DFT results

sinoite (Si$_2$N$_2$O), (010) biaxial strain, ε = -1.2% / DFT (PBE) / computed band gap 5.1 eV
calcium magnesium fluoride CaMgF$_4$ (Cmc2$_1$, #36), under 8 GPa / HSE06@PBE / computed band gap 9.3 eV
In$_2$AlBZrO$_6$ (R3m, #160) / GW (G0W0@PBE) / computed band gap 3.5 eV
TaMo$_3$S$_5$Se$_3$ (Pm, #6), -0.75% [001] uniaxial strain / GFN1-xTB (tight binding) / computed band gap 0.0 eV
TiSi$_3$O$_8$ (Cmmm, #65) / DFT (PBEsol) / computed band gap 1.7 eV
NbGa2 (I4/mmm), at 9 GPa / DFT-LDA / computed band gap 0.0 eV
ordered ZnS$_{0.5}$Se$_{0.5}$ (P3m1, #156), +1.5% [11$\bar{2}$0] uniaxial strain / HSE06@PBE / computed band gap 2.3 eV
indium gold oxide InAu$_3$O$_2$ (Pmma, #51) / DFT (PBEsol) / computed band gap 0.0 eV
hafnium titanium vanadium nitride Hf$_2$Ti$_2$VN$_5$ (C2/m, #12), (001) biaxial strain, ε = +2% / LAK / computed band gap 0.0 eV
Si3GeSn2 (Imm2), +1% biaxial strain in the (001) plane / RPBE / computed band gap 0.0 eV
CsP4F13 (I-4), on the lattice of CsAs4F13 / DFT (PBE) / computed band gap 4.7 eV
RbLaS2 (R-3m), -1% biaxial strain in the (0001) plane / DFT (PBEsol) / computed band gap 2.5 eV [measured: RbLaS2 (R-3m): band gap = 3.84 eV (doped, band edge in photoluminescence excitation)]